| Formula | Symmetry | System | Theory | Remark | Calculated band gap [eV] | experiment |
|---|---|---|---|---|---|---|
| CoPdGe2 | Pmn21 | +3% uniaxial strain along [100], other dimensions held | rSCAN | - | 0.00 | - |
| GaB3N2As2 | Pmm2 | P = 8 GPa | GW (G0W0 from PBE) | - | 0.51 | - |
| MgZn2O3 | P3m1 | -3% biaxial strain in the (10-10) plane | HSE06@PBE | - | 2.87 | MgZn2O3 (alloy, P63mc): band gap = 3.99 eV (film, optical transmission) |
| SnSiN2O | Cc | - | HSEsol | - | 3.56 | - |
| Ge4SSe3 | Pm | +1% uniaxial strain along [010], other dimensions held | HSE06@PBE | doubtful: the step to a band edge, which was taken from another method's bands, may not hold here | 1.41 | GeS0.25Se0.75 (alloy, Pnma): band gap = 1.27 eV (nanostructure, diffuse reflectance) |
| gamma-CuBr | F-43m | - | GW (G0W0 from PBE) | - | 1.24 | band gap = 2.91 eV (zinc blende, 300 K) |
| Ni2CuO4 | Fd-3m | +1.6% equibiaxial strain in (001) | WC | - | 0.00 | - |
| AlInSc2N4 | Pmmm | +1.5% equibiaxial strain in (001) | GW (G0W0 from PBE) | - | 1.56 | - |
| NiCo2FeB4 | Pm | -4.5% equibiaxial strain in (100) | PBE | - | 0.00 | - |
| ZrHfPb2O6 | P4/mmm | P = 4 GPa | HSE06@PBE | - | 3.51 | - |
| GaAlN2 | P3m1 | - | r2SCAN0 | - | 4.89 | - |
| AlSe | - | nanosheet, uniaxially strained by +1.5% along a shortest lattice vector | PBEsol+D3(BJ) | - | 1.52 | - |